First-principles data

| compound | space group | system | method | remark | result | expt. |
|---|---|---|---|---|---|---|
| rhombohedral NaAgF6 | R-3 | - | HSE06 | - | computed lowest direct bandgap 3.633 eV | - |
| monoclinic La2Al2TeSe3 | Pm | - | r2SCAN | - | ρ_calc 5.555 g cm⁻³; mean nearest-neighbour distance 2.680 angstrom; unit cell dimension a 6.061 angstrom; lattice parameter b 4.193 angstrom; length of lattice vector c 8.190 angstrom; β (conventional cell) 90.26 ° | - |
| monoclinic HgZn3Te2S2 | Cm | - | r2SCAN | - | computed VBM–CBM gap 0.68 eV | - |
| rhombohedral BaCaTi2O6 | R3 | - | PBEsol | - | compression modulus 129 GPa | - |
| hexagonal Ca3NBi | P63/mmc | - | r²SCAN+D4+SOC | - | atomic volume 24.6 A^3/atom | Ca3NBi (Pm-3m): volume 23.36 Å³/atom (diffraction) |
| tetragonal AlGa2PSb2 | I-4m2 | - | LDA | doubtful: it includes the strain energy of another functional's geometry | formation energy from the elements -0.17 eV per atom | - |
| chalcopyrite BeSiP2 | - | - | SOGGA | doubtful | mean electronic dielectric constant ε∞ 9.823; polarization-averaged long-wavelength refractive index 3.134 | - |
| monoclinic MgCdZn2SeS3 | Cm | - | r²SCAN+D3(BJ)-ATM | - | CBM effective mass 0.20 m₀ | - |
| monoclinic SnPb3F4Br4 | Cm | -1.6% uniaxial strain along [010] | rVV10 | - | atomic volume 26.7 A^3/atom | - |
| rhombohedral CsAcTeSe | R3m | -1% uniaxial strain along [11-20] | PBEsol | without LO-TO splitting | highest Γ-point phonon frequency 131 1/cm | - |
| cubic Ra2LaMoO6 | Fm-3m | -1.5% biaxial strain in the (001) plane | PBEsol | - | atomic volume 15.7 A^3/atom | - |
| monoclinic Sc2InAlGa2N6 | Pm | - | PBEsol | - | computed VBM–CBM gap 1.11 eV | - |
| layered LiMnO2 | - | - | r2SCAN | not the ground state | maximum site-projected spin moment 3.419 μB | LiMnO2 (Pmmn): ordered moment 3.69 μB (for Mn, at 11 K, by neutron diffraction, on a powder) |
| monoclinic Y2Sc2Se3S | Pm | -2% biaxial strain in the (001) plane | PBEsol | - | computed VBM–CBM gap 0.00 eV | - |
| BaSrTe2 | R-3m | -1.5% uniaxial strain along [11-20] | LDA | - | computed VBM–CBM gap 1.50 eV | - |
| AuC2N3 | Cmcm | - | rev-vdW-DF2 | - | CBM effective mass 0.27 m₀ | - |